| Crystal | Space group | System | Method | Remark | Result | experimental value |
|---|---|---|---|---|---|---|
| Ta3SbSe10 | P4mm | - | PBEsol | - | volume 42.7 Å³/atom | - |
| hcp iridium | - | +1.5% biaxial strain parallel to (11-20) | PBE | doubtful | mean Fermi velocity 5.098 10⁵ m/s | - |
| WCo3 | Pmmm | spin-paired calculation | r2SCAN | doubtful: it includes the strain energy of another functional's geometry | energy relative to the ferromagnetic start 163.0 meV per Co atom | - |
| wurtzite gallium antimonide | P63mc | under 2 GPa | vdW-DF-cx | - | volume 28.4 Å³/atom | - |
| TlI | Fm-3m | - | r2SCAN | doubtful: it includes the strain energy of another functional's geometry | energy of formation -0.87 eV/atom | TlI (Cmcm): formation enthalpy -124.3 kJ/mol (298 K) |
| zinc-blende cuprous chloride | - | +1.5% uniaxial deformation along [110] | GW (G0W0@PBE) | - | calculated band gap 1.43 eV | unstrained CuCl (sphalerite, F-43m): band gap 3.4 eV (4.2 K, direct) |
| tetragonal potassium hexabromostannate | - | +2.4% biaxial strain parallel to (001) | PBEsol | - | calculated band gap 1.46 eV | - |
| NiMoP | P-62m | - | PBE | doubtful: it includes the strain energy of another functional's geometry | energy of formation -0.25 eV/atom | - |
| BaSrHf2O6 | I-42m | - | r2SCAN | doubtful: it includes the strain energy of another functional's geometry | energy of formation -3.72 eV/atom | - |
| hafnium orthosilicate | Cmmm | - | HSE06 | - | calculated band gap 3.46 eV | HfSiO4 (amorphous): band gap 6.0 eV |
| RbGaCuAs2 | P-4m2 | under 8 GPa | PBE | doubtful | density of states within about 0.2 eV of the Fermi level 0.200 states/eV per atom | - |
| rock-salt ZnS | Fm-3m | - | SevenNet-l3i5 (machine-learned potential) | - | shear modulus (Hill average) 31.69 GPa; Young's modulus (Hill average) 84.90 GPa; elastic constant C11 112.3 GPa; elastic constant C12 76.19 GPa; elastic constant C44 46.20 GPa | ZnS (F-43m): Young's modulus 87.6 GPa; ZnS (sphalerite, F-43m): shear modulus 31.5 GPa (298 K, isotropic average) |
| HgBa2FeO4 | P4/mmm | - | PBEsol | - | calculated band gap 0.00 eV | - |
| ZrTi6N7 | C2/m | +1.5% biaxial strain in the (001) plane | PBEsol | - | volume 9.9 Å³/atom | - |
| GeSi9C2 | Cm | +1.5% biaxial strain parallel to (010) | r2SCAN | - | calculated band gap 0.00 eV | - |
| InAl2P2N | P3m1 | - | r²SCAN+D3(BJ)-ATM | - | lowest optical phonon at the zone centre (negative if imaginary) 65.38 cm⁻¹ | - |
| RbKBi2O4 | C2 | - | PBE+D4 | - | calculated band gap 1.75 eV | - |
| Sc3InGa2N6 | C2 | - | PBEsol | - | mean electron mass 0.51 m_e | - |
| silicon disulfide | P63/mmc | - | PBE | - | volume 39.2 Å³/atom | SiS2 (I-42d): volume 21.34 Å³/atom (diffraction) |
| LaC2 | I4/mmm | on the lattice of YC2 | PBEsol | - | density of states within about 0.2 eV of the Fermi level 0.270 states/eV per atom; mean Fermi velocity 8.566 10⁵ m/s | - |
| 4H-silicon carbide | P63mc | +1% biaxial strain parallel to (11-20) | EDIP (force field) | - | volume 10.5 Å³/atom | unstrained SiC (R3m): volume 10.36 Å³/atom (diffraction) |
| ScInAl2Se6 | R3 | - | PBEsol | - | lowest optical phonon at the zone centre (negative if imaginary) 72.46 cm⁻¹; mean electronic relative permittivity 10.95; long-wavelength refractive index (mean over directions) 3.309 | - |
| BaTiO3 | Amm2 | -3% biaxial strain in the (001) plane, other dimensions held | rigid-ion Morse (force field) | doubtful | energy relative to the unstrained cell 31.38 meV/atom; mean in-plane stress, positive in tension -14.06 GPa | - |
| TiO2(B) | C2/m | -3% biaxial strain in the (001) plane | LDA | - | volume 11.2 Å³/atom | unstrained TiO2 (P42/mnm): volume 10.41 Å³/atom (diffraction) |